Computed values

Calculations on Cs₂CuFeCl₆ [I4/mmm] with r²SCAN+rVV10 yield a largest atomic moment of 3.86 μB, a magnetisation of 0.00 T and a lead of parallel spins over the best other order of -80.9 meV per magnetic atom.

Calculations on La₂YCu₃O₈ [P4/mmm] with r2SCAN yield a largest atomic moment of 0.70 μB, a magnetisation of 0.00 T and a lead of parallel spins over the best other order of -52 meV per magnetic atom.

Calculations on Ti₄H₅ [R3̄m] with r2SCAN yield a largest atomic moment of 0.28 μB, a magnetisation of 0.11 T, a size of the spin polarisation at Fermi level of 3 % and a lead of parallel spins over the best other order of 2 meV per magnetic atom.

With r²SCAN+U, we obtain for LiMo₂O₄ [Imma] a largest atomic moment of 1.68 μB, a magnetisation of 0.00 T and a lead of parallel spins over the best other order of -104 meV per magnetic atom.

With r²SCAN+U, we obtain for Sr₂CrO₄ [I4/mmm] a largest atomic moment of 1.64 μB, a magnetisation of 0.00 T and a lead of parallel spins over the best other order of -35 meV per magnetic atom.

With PBE, we obtain for LiLa2IrO6 [P21/c] a largest atomic moment of 0.79 μB, a magnetisation of 0.18 T, a size of the spin polarisation at Fermi level of 99 % and a lead of parallel spins over the best other order of 8 meV per magnetic atom.

Calculations on NaRuCl₆ [R3̄m] with r²SCAN+rVV10 yield a largest atomic moment of 1.81 μB, a magnetisation of 0.00 T and a lead of parallel spins over the best other order of -9 meV per magnetic atom.

With r2SCAN, we obtain for Ni2CoAl [P4/mmm] a largest atomic moment of 1.75 μB, a magnetisation of 0.55 T, a size of the spin polarisation at Fermi level of 66 % and a lead of parallel spins over the best other order of 227 meV per magnetic atom.

With r²SCAN+U, we obtain for CsNi3F12 [P-1] a largest atomic moment of 1.00 μB and a magnetisation of 0.05 T.

Calculations on EuPtSi₃ [I4mm] with PBE yield a largest atomic moment of 6.66 μB, a magnetisation of 0.00 T, a size of the spin polarisation at Fermi level of 0.0 % and a lead of parallel spins over the best other order of -2 meV per magnetic atom. In experiments on it, the saturation moment per atom is 1.36 μB (tetragonal BaNiSn3-type, single crystal, in a saturating field, 2 K, magnetization).

With r²SCAN+U, we obtain for Mg₂FeSnO₆ [R3] (remark: the magnetic order is undecided) a largest atomic moment of 3.93 μB, a magnetisation of 0.44 T and a lead of parallel spins over the best other order of 0.0 meV per magnetic atom.

Calculations on Mn₅TeO₈ [R3̄m] with r²SCAN+U yield a largest atomic moment of 4.10 μB, a magnetisation of 0.33 T and a lead of parallel spins over the best other order of -46 meV per magnetic atom.